Calculated properties

Q: What does r2SCAN+rVV10 give for Ta7W (Pm-3)?
A: The compression modulus is 220 GPa.

Task: estimate the r2SCAN+rVV10 result for BeCdS2(110) surface (I-42d).
Answer: surface energy γ 0.69 J m⁻²

Q: What does r2SCAN+rVV10 give for Ba3Si (Cmcm)?
A: The magnetic moment per atom is 0.00 μB/atom.

Task: estimate the HSEsol result for Ti16Ge8O47Se (P1).
Answer: volume per atom 19.2 Å³/atom

Q: What does DFT (r2SCAN) give for Y7GdSi8O28 (P1) (remark: the magnetic order is undecided)?
A: The magnetic moment per atom is 0.16 μB/atom.

Q: What does r2SCAN+rVV10 give for AlGaSi2Se2 (R-3m)?
A: The shear modulus G is 24 GPa and the Young's modulus E is 61 GPa.

Task: estimate the r2SCAN+rVV10 result for Cd9Te7Se2 (F222).
Answer: magnetic moment per atom 0.00 μB/atom

Task: estimate the DFT (r2SCAN) result for magnesium tantalate (Pbcn).
Answer: compression modulus 155 GPa
In experiments on MgTa2O6 (P42/mnm), the bulk modulus is 205.8 GPa (powder, high-pressure synchrotron X-ray diffraction).

Task: estimate the DFT (r2SCAN) result for Cd4TaNb3O14 (R-3m).
Answer: magnetic moment per atom 0.00 μB/atom

Task: estimate the DFT (r2SCAN) result for Ca3(PO4)2 (P21/c).
Answer: electronic dielectric permittivity εel (r2SCAN meta-GGA) 2.73

Q: What does r2SCAN+U give for powellite (calcium molybdate)?
A: The compression modulus is 85 GPa.
Measurements on CaMoO4 (I41/a) find a bulk modulus of 81 GPa (powellite, single crystal, 298 K, adiabatic).

Q: What does DFT (r2SCAN) give for HfSc2Au2Ba4O8 (I4/mmm)?
A: The volume per atom is 17.5 Å³/atom.

Q: What does DFT (r2SCAN) give for PtCa2Si3 (P6/mmm)?
A: The shear modulus G is 55 GPa and the Young's modulus E is 134 GPa.

Q: What does B3LYP give for Al11Cu12TlTe12S12 (P1)?
A: The volume per atom is 24.2 Å³/atom.

Q: What does DFT (r2SCAN) give for Hf2ScBi6Rb7O18 (P-31m)?
A: The compression modulus is 32 GPa.

Task: estimate the r2SCAN+rVV10 result for rubidium sesquioxide (P1) (remark: the magnetic order is undecided).
Answer: maximum magnetic moment on an individual atom 0.25 μB, saturation magnetization 0.12 T, Fermi-level spin polarization magnitude 100 % and energetic preference for ferromagnetism over the lowest-lying alternative ordering 4 meV per magnetic atom